EuNi2As2 (I4/mmm): calculated and measured properties

Lattice constant a. Calculations give 4.109 Å with DFT-PBE. Experiment gives 4.101 Å (tetragonal ThCr2Si2 type, single crystal, 2 K, single-crystal neutron diffraction).

Lattice constant c. Calculations give 10.14 Å with DFT-PBE. Measurements give 10.091 Å (tetragonal ThCr2Si2-type, single crystal, 300 K, diffraction).